Simulation summary

Within r2SCAN, Na4FeO3 in C2/m is found to have a largest atomic moment of 3.07 μB, a magnetisation of 0.00 T and a lead of parallel spins over the best other order of -24.4 meV per magnetic atom. cubic Na₃PSe₄ in I4̄3m, cubic was studied in PBE, where its net magnetic moment equals 0.00 μB per atom. AgMnCl4 in Fdd2 was studied in r²SCAN+U, where its formation energy equals -1.05 eV per atom. Within r²SCAN+rVV10, CdCa₃S₄ in Pm3̄m, cubic is found to have a volume of 22.1 Å³ per atom. Within the Bethe-Salpeter equation (on r²SCAN's bands), PbCaP₂Se₆ in P2₁, monoclinic (gap: HSE06) is found to have a binding energy of the lowest singlet exciton by the Bethe-Salpeter equation of 0.217 eV. Within r2SCAN, Fe₂Li₂Sb₃O₁₂ in P2, monoclinic (remark: the magnetic order is undecided) is found to have a net magnetic moment of 0.05 μB per atom. MoCaF₆ in P1̄, triclinic was studied in r²SCAN+U (remark: the magnetic order is undecided), where its net magnetic moment equals 0.25 μB per atom. Mn₂LaAs₂ in I4/mmm, tetragonal was studied in r2SCAN, where its largest atomic moment equals 3.77 μB, its magnetisation equals 0.00 T, its size of the spin polarisation at Fermi level equals 0.0 % and its lead of parallel spins over the best other order equals -239.7 meV per magnetic atom. Li₅Ge in P3̄m1, trigonal was studied in r2SCAN, where its volume equals 15.9 Å³ per atom. Within r²SCAN+rVV10, Mn₉Se₈Br₂ in P2, monoclinic is found to have a computed band gap of 2.06 eV. Within r2SCAN, Mg₅CeAs₄ in P3̄m1, trigonal is found to have a density of 4.16 g/cm³, an energy above competing phases of 30 meV/atom, a cohesive energy of 3.32 eV/atom and a states at Fermi level of 0.27 per eV per atom. TlMgCl3 in Pnma was studied in r²SCAN+rVV10, where its volume equals 24.2 Å³ per atom. RbMoReAs2 in P-6m2 was studied in r2SCAN, where its volume equals 29.2 Å³ per atom. KBaVS4 in I-4 was studied in PBE, where its formation energy equals -1.28 eV per atom. Within r2SCAN, Ru₂LuGe₂ in I4/mmm, tetragonal is found to have a volume of 17.2 Å³ per atom. CuCl₂·2H₂O in C2/m, monoclinic was studied in r²SCAN+rVV10, where its formation energy equals -0.98 eV per atom. As measured, CuCl2(H2O)2 (Pmna) has a formation enthalpy of -196.3 kcal/mol, or -0.9458 eV/atom (298.15 K). TiRbCl₃ in C2/c, monoclinic was studied in r²SCAN+U+rVV10, where its density equals 3.03 g/cm³ and its energy above competing phases equals -57 meV/atom. Within PBEsol+DMFT at 600 K, paramagnetic, dolomite-type MnSnB₂O₆ (double counting: following, kelvin: 600) is found to have a gap of the paramagnet by DMFT of 4.0 eV, a paramagnet's largest lasting local moment along one axis by DMFT of 4.9 μB and a largest instantaneous local moment along one axis by DMFT of 4.89 μB. Within PBE, VKF₃ in P6₃/mmc, hexagonal is found to have a volume of 15.8 Å³ per atom. As measured, VKF3 (Pm-3m) has a volume of 14.10 Å³/atom (diffraction). Within HSEsol, CsCuMoSe4 in I-4 is found to have a net magnetic moment of 0.00 μB per atom. Within r²SCAN+rVV10, glaserite-type V₂ScK₃O₈ is found to have a net magnetic moment of 0.00 μB per atom. Within r²SCAN+U, OsNiLiO₄ in Imma, orthorhombic is found to have a largest atomic moment of 1.61 μB, a magnetisation of 0.14 T, a size of the spin polarisation at Fermi level of 18 % and a lead of parallel spins over the best other order of -86 meV per magnetic atom. Within r²SCAN+rVV10, HfGe in Fm-3m is found to have a net magnetic moment of 0.00 μB per atom. AlLiSeBr₂ in Cc, monoclinic (gap: HSE06, wavelength: 589, thickness: 500) was studied in r²SCAN with independent particles and HSE06's gap, at 589 nm, where its refractive index at 589 nm, if that lies below the direct gap equals 1.94 and its birefringence at 589 nm, if that lies below the direct gap equals 0.081.